Computed values

ordered Sc₀.₁₂₅In₀.₈₇₅N (C2/m), C-for-N substitution (site 1 of 4), 1 of 16 replaced / Hartree-Fock / highest spin magnetic moment among all atomic sites: 0.407 μ_B
Si₆TaV₂ (C222), W-for-Ta substitution, 1 of 4 replaced / PBEsol / ΔE_sub: 0.32 eV
(110)-oriented Heusler Ni₂SnZr surface, d_slab = 4.4 Å / r²SCAN / E_surf: 1.56 J/m²
(010)-oriented cesium tribromide surface (Pnma), d_slab = 13.1 Å / r²SCAN / CBM depth below vacuum: 3.85 eV
CoNbP (Pnma) / PBEsol+DMFT / largest lasting magnetic moment of any d shell in the paramagnetic regime: 0.156 μ_B / max. d-shell μ_inst: 1.721 μ_B / quasiparticle mass renormalization: 1.261
LuScFe4C4 (F222) / MACE-MPA-0 (machine-learned potential) / average volume per atom: 10.6 Å³/atom
MoNi₃ (P6₃/mmc) / optPBE-vdW / N(E) within ~0.4 eV of EF: 1.089 states/eV per atom
(100)-oriented Au₂InZn₂ surface (I4/mmm), d_slab = 9.2 Å / PBEsol / vacuum work function: 4.31 eV
As₂CoP₂Rh (Pc) / r²SCAN / average volume per atom: 15.2 Å³/atom
AsGa₆P₄Sb (P3m1), neutral P vacancy (site 4 of 4), supercell of 36 atoms / MS-PBEl (remark: doubtful) / net spin magnetization integrated over the cell: 1.001 μ_B / highest spin magnetic moment among all atomic sites: 0.110 μ_B
m-hafnium oxide / sX-LDA / calculated lowest direct band-gap energy E_dir: 5.312 eV [experiment: smallest direct gap 5.61 eV (monoclinic, powder, 300 K, diffuse reflectance)]
CuSr (P6₃/mmc), Zn-for-Cu substitution (site 2 of 2), 1 of 16 replaced / rev-vdW-DF2 (remark: doubtful) / N(E) within ~0.4 eV of EF: 0.623 states/eV per atom
Ag₄Pd₃ (Immm) / r²SCAN / lattice parameter along the a axis: 2.846 angstrom / b: 4.001 angstrom / c: 19.93 angstrom / theoretical density: 10.99 g/cm3 / average nearest-neighbour interatomic distance: 2.833 angstrom / average distance between Ag and its 12 nearest neighbours: 2.842 angstrom
Al₂B₃GaN₆ (Pm), neutral antisite B on the Al sublattice (site 1 of 2), supercell of 24 atoms / r²SCANh / calculated maximum gap around the Fermi energy: 3.999 eV / calculated E_LUMO − E_HOMO: 3.999 eV
(101̄0)-oriented 2H-copper aluminum oxide surface (P6₃/mmc), d_slab = 12.3 Å / r²SCAN / E_surf: 1.15 J/m²
HfZr3Au2 (P4mm), (110) surface, 9.2 Å film / HSE06 / vacuum work function: 3.85 eV